Calculations on Ag2CdSiS4 in Pmn21 (+2.4% shear strain between [010] and [100]) with HSE06 yield a min. optical phonon freq. at Γ (imag. as negative) of 35.09 cm-1. With optB86b-vdW, we obtain for Cu3Ti-type Cu3Sn a DOS near EF (about ±0.2 eV) of 0.264 states/eV per atom. With r²SCAN, we obtain for LaNiC2 in Amm2 a heat of formation of -0.4 eV per atom. With PBEsol+DMFT, we obtain for Ba2TiS2Te2 in I4/mmm, no. 139 (using the Ba2ZrS2Te2 cell parameters) a largest paramagnetic-state d-shell local moment at long times of 0.072 μB, a largest instantaneous d-shell magnetic moment of 1.475 μB and a quasiparticle mass enhancement factor m*/mb of 1.063. Calculations on In2TeS4 in C2/m, no. 12 (ε_biax = -2.25% in the (001) plane) with LDA (remark: without LO-TO splitting) yield a top zone-centre optical mode of 353 cm-1. With HSE06+D3(BJ), we obtain for Mo3PtS7Te in P3m1, no. 156 a theoretical bandgap energy of 0.0 eV. Calculations on YVO4 in I41/amd (+4.5% shear strain between [001] and [100]) with r²SCAN yield a theoretical bandgap energy of 3.3 eV. Experimentally, unstrained YVO4 (zircon, I41/amd) has a band gap of 3.8 eV (single crystal, optical absorption and reflectance). Calculations on BeZnTe2 in Pmn21, no. 31 (under uniaxial strain of +2.4% in the [001] direction) with vdW-DF2 yield a strain energy of 2.418 meV/atom and a uniaxial stress (tension positive) of 1.192 GPa. Calculations on CaMgH2N2 in Pnnm, no. 58 with HSE06 (remark: doubtful: the cell and its end members may not have kept one structure) yield a formation energy referenced to the Ama2 phases of MgHN and CaHN of 97.84 meV/atom. With GGA-PBEsol, we obtain for ordered Ba0.5Sr0.5CaOS in P3m1, no. 156 a min. optical phonon freq. at Γ (imag. as negative) of 52.53 cm-1. With HSE06, we obtain for ordered GaAs0.5Sb0.5 in R-3m, no. 166 (using the Al2AsSb cell parameters) a theoretical bandgap energy of 0.0 eV. Measurements on unstrained GaAs0.5Sb0.5 (alloy, F-43m) find a band gap of 0.81 eV. Calculations on Al2SnTe in I-42d, no. 122 with r²SCAN yield a lattice parameter along the a axis of 6.223 angstrom, a cell parameter along the c axis of 12.54 angstrom, a density of 4.108 g cm⁻³ and an average nearest-neighbor distance ⟨dNN⟩ of 2.673 angstrom.